* RhSnTe [P21/c], +1.5% biaxial strain in the (010) plane: r2SCAN meta-GGA calculated minimum direct energy gap 0.480 eV
* Na2TlPTe4 [I-42m, #121]: optPBE-vdW V/N 35.6 Å^3/atom
* In6WO12 [R-3, #148], +1.5% biaxial strain in the (11-20) plane, other dimensions held: CAM-B3LYP calculated minimum direct energy gap 6.611 eV
* C5BCl2MnO5 [Fdd2, #43]: HSE06+D3 V/N 17.6 Å^3/atom [lab value: volume = 17.30 Å³/atom (173 K, diffraction)]
* SnNi5 [P-62m, #189]: DFT (PBEsol) lowest optical phonon frequency at Γ (imaginary shown as negative) 129.2 cm-1
* MnTe [P42/mnm]: PET-OMat-S (machine-learned potential) (remark: not the ground state) V/N 33.8 Å^3/atom [lab value: MnTe (P63/mmc): volume = 24.89 Å³/atom (diffraction)]
* Al6P4SbAs [C222]: PET-OMAD-S (machine-learned potential) V/N 22.1 Å^3/atom
* Na4SnP2 [R-3m, #166]: DFT (PBEsol) V/N 25.9 Å^3/atom